Simulation summary

compound	space group	system	lab value	method	remark	result
Ti6Zn2C	P-62m	-	-	MACE-MPA-0 (machine-learned potential)	-	VRH shear modulus G 54.95 GPa; VRH-averaged elastic modulus E 143.8 GPa; elastic tensor component C11 187.8 GPa; elastic tensor component C12 79.63 GPa; elastic tensor component C13 97.56 GPa; elastic tensor component C33 202.2 GPa
TaW5Ti2	I4/mmm	-	-	PET-OMat-S (machine-learned potential)	-	VRH shear modulus G 48.58 GPa; VRH-averaged elastic modulus E 135.8 GPa; elastic tensor component C11 295.1 GPa; elastic tensor component C12 183.5 GPa; elastic tensor component C13 184.6 GPa; elastic tensor component C33 307.3 GPa
FeCo2In2Ga2 intermetallic	Fmmm	-	-	SevenNet-l3i5 (machine-learned potential)	-	VRH shear modulus G 43.17 GPa; VRH-averaged elastic modulus E 114.1 GPa; max. Γ phonon freq. (computed cell) 283.8 cm⁻¹; formation energy referenced to the I4/mmm phases of FeCo2In4 and FeCo2Ga4 50.42 meV per atom; polycrystalline Poisson's ratio ν (Hill average) 0.322; vL (polycrystal) 4.444 km s⁻¹
lithium aluminum bismuth oxide (LiAl2BiO6)	R3	-	-	DFT (PBEsol)	-	VRH shear modulus G 86.88 GPa; VRH-averaged elastic modulus E 218.9 GPa; elastic tensor component C11 296.4 GPa; elastic tensor component C12 113.7 GPa; elastic tensor component C13 73.26 GPa; elastic tensor component C33 262.3 GPa
lanthanum titanium tantalum oxide (LaTi2TaO8)	I-4m2	-	-	DFT (PBEsol)	-	VRH shear modulus G 54.90 GPa; VRH-averaged elastic modulus E 149.7 GPa; elastic tensor component C11 321.5 GPa; elastic tensor component C12 78.22 GPa; elastic tensor component C13 120.0 GPa
bismuth scandium aluminum oxide (Bi2ScAlO6)	R3	-	-	DFT (PBEsol)	-	VRH shear modulus G 62.64 GPa; VRH-averaged elastic modulus E 160.9 GPa; max. Γ phonon freq. (computed cell) 692.8 cm⁻¹; formation energy referenced to the R3c phases of BiAlO3 and BiScO3 7.948 meV per atom; polycrystalline Poisson's ratio ν (Hill average) 0.284; vL (polycrystal) 5.114 km s⁻¹
Sr2AuAs	R-3m	-	-	DFT (PBEsol)	-	VRH shear modulus G 15.49 GPa; VRH-averaged elastic modulus E 39.65 GPa; relative total energy (Fm-3m phase taken as zero) 97.05 meV per atom; polycrystalline Poisson's ratio ν (Hill average) 0.280; vL (polycrystal) 2.905 km s⁻¹; polycrystalline shear wave velocity 1.605 km s⁻¹
strontium monoxide	P6_3/mmc	started as P63/mmc	SrO (Fm-3m): shear modulus = 58.1 GPa (298 K), Young's modulus = 142.3 GPa (300 K, Hill average of single-crystal elastic constants), Poisson's ratio = 0.235 (isotropic average of measured elastic constants)	DFT (PBEsol)	-	VRH shear modulus G 25.72 GPa; VRH-averaged elastic modulus E 69.31 GPa; energy relative to the rock-salt phase 73.65 meV per atom; polycrystalline Poisson's ratio ν (Hill average) 0.347
BiPTe2S	P2/m	-	-	rVV10	-	VRH shear modulus G 19.65 GPa; VRH-averaged elastic modulus E 49.55 GPa; polycrystalline Poisson's ratio ν (Hill average) 0.261
yttrium thallium bismuth selenide (YTl2BiSe4)	P2/m	-	-	DFT (PBEsol)	-	VRH shear modulus G 23.60 GPa; VRH-averaged elastic modulus E 60.06 GPa; max. Γ phonon freq. (computed cell) 178.8 cm⁻¹; polycrystalline Poisson's ratio ν (Hill average) 0.272; vL (polycrystal) 3.178 km s⁻¹; polycrystalline shear wave velocity 1.777 km s⁻¹
potassium cadmium aluminum sulfide (KCd2AlS4)	I-42m	-	-	PET-OMat-S+D3(BJ) (machine-learned potential)	-	VRH shear modulus G 14.41 GPa; VRH-averaged elastic modulus E 38.72 GPa; elastic tensor component C11 97.57 GPa; elastic tensor component C12 52.44 GPa; elastic tensor component C13 35.38 GPa; elastic tensor component C33 30.61 GPa
LiZrIrGe	F-43m	-	-	PET-MAD-S 1.6 (machine-learned potential)	-	VRH shear modulus G 54.44 GPa; VRH-averaged elastic modulus E 145.5 GPa; elastic tensor component C11 187.4 GPa; elastic tensor component C12 128.7 GPa; elastic tensor component C44 82.28 GPa; polycrystalline Poisson's ratio ν (Hill average) 0.336
Ba4Zn4SiGePb2	Imm2	-	-	SevenNet-l3i5 (machine-learned potential)	-	VRH shear modulus G 14.75 GPa; VRH-averaged elastic modulus E 38.50 GPa; max. Γ phonon freq. (computed cell) 171.8 cm⁻¹; formation energy referenced to the P-6m2 phases of Ba2Zn2SiPb and Ba2Zn2GePb -1.748 meV per atom; polycrystalline Poisson's ratio ν (Hill average) 0.305; vL (polycrystal) 2.987 km s⁻¹
lanthanum palladium aluminum germanide (LaPdAl4Ge2)	R-3m	-	-	SevenNet-l3i5 (machine-learned potential)	-	VRH shear modulus G 24.47 GPa; VRH-averaged elastic modulus E 67.24 GPa; elastic tensor component C11 128.9 GPa; elastic tensor component C12 73.40 GPa; elastic tensor component C13 68.07 GPa; elastic tensor component C33 123.3 GPa
ScTiFe3Re intermetallic	R3m	-	-	MACE-MPA-0 (machine-learned potential)	not the ground state	VRH shear modulus G 64.40 GPa; VRH-averaged elastic modulus E 170.6 GPa; max. Γ phonon freq. (computed cell) 309.0 cm⁻¹; formation energy referenced to the F-43m phases of ScTiFe4 and ScTiRe4 26.93 meV per atom; polycrystalline Poisson's ratio ν (Hill average) 0.324; vL (polycrystal) 5.372 km s⁻¹
HgAlAsSe	R3m	-	-	DFT (PBEsol)	-	VRH shear modulus G 25.28 GPa; VRH-averaged elastic modulus E 66.61 GPa; elastic tensor component C11 94.72 GPa; elastic tensor component C12 39.71 GPa; elastic tensor component C13 40.61 GPa
Hf2SiGeO8	I-4m2	-	-	r2SCAN meta-GGA	-	VRH shear modulus G 106.6 GPa; VRH-averaged elastic modulus E 277.6 GPa; max. Γ phonon freq. (computed cell) 993.1 cm⁻¹; formation energy referenced to the I41/amd phases of HfSiO4 and HfGeO4 6.810 meV per atom; polycrystalline Poisson's ratio ν (Hill average) 0.302; vL (polycrystal) 7.180 km s⁻¹
Ta4Mo intermetallic	C2/m	-	-	PET-OMAD-S (machine-learned potential)	-	VRH shear modulus G 40.72 GPa; VRH-averaged elastic modulus E 114.0 GPa; polycrystalline Poisson's ratio ν (Hill average) 0.400; vL (polycrystal) 3.914 km s⁻¹; polycrystalline shear wave velocity 1.601 km s⁻¹; θD from the mean sound velocity 209.3 K
AgCuZn2 intermetallic	I-4m2	-	-	PET-OMat-S (machine-learned potential)	-	VRH shear modulus G 22.84 GPa; VRH-averaged elastic modulus E 63.61 GPa; elastic tensor component C11 113.2 GPa; elastic tensor component C12 107.2 GPa; elastic tensor component C13 80.07 GPa; elastic tensor component C33 127.0 GPa
HfPdGe	Pnma	-	-	DFT (PBEsol)	-	VRH shear modulus G 85.51 GPa; VRH-averaged elastic modulus E 220.5 GPa; max. Γ phonon freq. (computed cell) 252.7 cm⁻¹; polycrystalline Poisson's ratio ν (Hill average) 0.289; vL (polycrystal) 4.891 km s⁻¹; polycrystalline shear wave velocity 2.662 km s⁻¹
CoNiZn2 intermetallic	P4/mmm	-	-	PET-OMat-S (machine-learned potential)	-	VRH shear modulus G 62.47 GPa; VRH-averaged elastic modulus E 164.9 GPa; elastic tensor component C11 272.9 GPa; elastic tensor component C12 46.17 GPa; elastic tensor component C13 140.0 GPa; elastic tensor component C33 173.3 GPa
Cu2SbTe	P-6m2	-	-	MACE-MPA-0 (machine-learned potential)	-	VRH shear modulus G 14.87 GPa; VRH-averaged elastic modulus E 41.54 GPa; elastic tensor component C11 91.29 GPa; elastic tensor component C12 65.12 GPa; elastic tensor component C13 53.16 GPa; elastic tensor component C33 84.61 GPa
Nb2VZn	P4/mmm	-	-	MACE-MPA-0 (machine-learned potential)	-	VRH shear modulus G 35.30 GPa; VRH-averaged elastic modulus E 97.83 GPa; elastic tensor component C11 176.3 GPa; elastic tensor component C12 132.7 GPa; elastic tensor component C13 118.7 GPa; elastic tensor component C33 192.4 GPa
GaAl3PSb3	R3m	-	-	PET-MAD-S 1.6 (machine-learned potential)	-	VRH shear modulus G 29.95 GPa; VRH-averaged elastic modulus E 75.78 GPa; elastic tensor component C11 95.21 GPa; elastic tensor component C12 33.45 GPa; elastic tensor component C13 28.24 GPa; elastic tensor component C33 114.8 GPa
Al3NPSb	P3m1	-	-	DFT (PBEsol)	-	VRH shear modulus G 26.11 GPa; VRH-averaged elastic modulus E 70.03 GPa; elastic tensor component C11 96.57 GPa; elastic tensor component C12 45.50 GPa; elastic tensor component C13 57.68 GPa; elastic tensor component C33 181.2 GPa
Al2GaPO7	Cm	-	-	SevenNet-0 (machine-learned potential)	-	VRH shear modulus G 68.05 GPa; VRH-averaged elastic modulus E 178.4 GPa; max. Γ phonon freq. (computed cell) 1112 cm⁻¹; formation energy referenced to the R3m phases of Al3PO7 and Ga3PO7 -0.904 meV per atom; polycrystalline Poisson's ratio ν (Hill average) 0.311; vL (polycrystal) 8.145 km s⁻¹
Sr6As3I2Cl	C2/m	-	-	MACE-MPA-0 (machine-learned potential)	-	VRH shear modulus G 16.27 GPa; VRH-averaged elastic modulus E 40.58 GPa; max. Γ phonon freq. (computed cell) 159.8 cm⁻¹; formation energy referenced to the R-3m phases of Sr2AsCl and Sr2AsI 9.608 meV per atom; polycrystalline Poisson's ratio ν (Hill average) 0.247; vL (polycrystal) 3.440 km s⁻¹
In2Ga2P3Sb	Cmm2	-	-	DFT-LDA	-	VRH shear modulus G 35.76 GPa; VRH-averaged elastic modulus E 91.89 GPa; polycrystalline Poisson's ratio ν (Hill average) 0.285; theoretical Vickers hardness (Hv, empirical model) 5.400 GPa; vL (polycrystal) 4.861 km s⁻¹; polycrystalline shear wave velocity 2.666 km s⁻¹
magnesium zinc chloride (MgZn2Cl6)	C2/m	-	-	PET-OMat-S+D3(BJ) (machine-learned potential)	-	VRH shear modulus G 13.59 GPa; VRH-averaged elastic modulus E 34.75 GPa; polycrystalline Poisson's ratio ν (Hill average) 0.279
lead zinc telluride (PbZn4Te5)	Imm2	-	-	PET-OMAD-S (machine-learned potential)	-	VRH shear modulus G 7.90 GPa; VRH-averaged elastic modulus E 22.23 GPa; polycrystalline Poisson's ratio ν (Hill average) 0.408; vL (polycrystal) 2.917 km s⁻¹; polycrystalline shear wave velocity 1.151 km s⁻¹; θD from the mean sound velocity 123.8 K
YRhIn2 intermetallic	Cmcm	-	-	HSE06 hybrid DFT	-	VRH shear modulus G 24.59 GPa; VRH-averaged elastic modulus E 67.89 GPa; polycrystalline Poisson's ratio ν (Hill average) 0.381; vL (polycrystal) 3.971 km s⁻¹; polycrystalline shear wave velocity 1.743 km s⁻¹; θD from the mean sound velocity 210.3 K
Mg5Pd	P4/mmm	-	-	MACE-MPA-0 (machine-learned potential)	-	VRH shear modulus G 17.94 GPa; VRH-averaged elastic modulus E 47.47 GPa; elastic tensor component C11 69.45 GPa; elastic tensor component C12 29.91 GPa; elastic tensor component C13 41.25 GPa; elastic tensor component C33 45.25 GPa